Calculated properties

Na2HCl in P4/mbm; GGA-PBE; volume per atom 18.9 Å^3/atom
In2SeS in R3m, uniaxial [0001] strain of -0.75%; PET-OMat-S+D3(BJ) (machine-learned potential); volume per atom 27.6 Å^3/atom
CeO2 in P42/mnm; PET-OMat-S (machine-learned potential); volume per atom 16.1 Å^3/atom [experiment: CeO2 (Fm-3m): volume 13.18 Å³/atom (298 K, diffraction)]
Zn2STe in P3m1, -1.5% (11-20) biaxial strain; LDA; strain energy Es 3.948 meV/atom; average in-plane stress (tensile positive) -1.832 GPa
FeAg in P4/mmm, lattice fixed to that of FePt; GGA-PBE; DOS within ~0.2 eV of EF 0.887 states/eV per atom; mean Fermi speed 3.698 10⁵ m/s; DOS spin polarization near EF -69.84 %; polycrystalline shear modulus in the Voigt-Reuss-Hill approximation 60.65 GPa; E_VRH 162.7 GPa; stiffness matrix element C11 253.8 GPa
RuNi in P4/mmm, uniaxial [100] strain of +1.5%; LDA; volume per atom 11.7 Å^3/atom
Ge2SbInTe5 in P3m1; PET-OMAD-S (machine-learned potential) (remark: doubtful: it includes the strain energy of another functional's geometry); ΔHf -0.15 eV atom⁻¹
AgMgHBr2 in Pmmm; GGA-PBEsol (remark: without LO-TO splitting); highest-frequency Γ mode without LO–TO splitting 1696 cm-1
Sn6SSe3Te2 in C2/m, +2.4% (001) biaxial strain; r²SCAN; maximum first-shell bond length around tellurium 3.279 Å; strain component in the direction normal to (001) -2.153 %
Co3NiGe2 in Pm, +4.5% [100]/[010] shear strain; vdW-DF-cx; magnetic moment 0.18 μB per atom
Sr2CaF6 in Immm, +3.6% (001) biaxial strain; GGA-PBEsol (remark: without LO-TO splitting); highest-frequency Γ mode without LO–TO splitting 325 cm-1
layered perovskite LiLaTiO4, -2.25% (001) biaxial strain; PBE+D3(BJ); strain energy Es 5.344 meV/atom; average in-plane stress (tensile positive) -3.272 GPa
BaSrTiSnO6 in F-43m; GW (G0W0 from PBE); calculated VBM–CBM gap 5.04 eV
Mn2Fe3 in Fmmm; MEAM (force field); bulk modulus K 158 GPa [experiment: Mn2Fe3 (alloy, Fm-3m): bulk modulus 123 GPa (293 K, ultrasonic pulse-echo overlap)]
orthorhombic PtSi in Pnma, +3% uniaxial strain along [100], other dimensions held; GGA-PBE; DOS within ~0.2 eV of EF 0.265 states/eV per atom; strain energy Es 10.12 meV/atom; uniaxial tensile stress (negative in compression) 6.702 GPa
YScIn2N4 in Pm; r²SCAN; minimum first-shell coordination distance d_min of In 2.295 Å; maximum first-shell bond length around indium 2.396 Å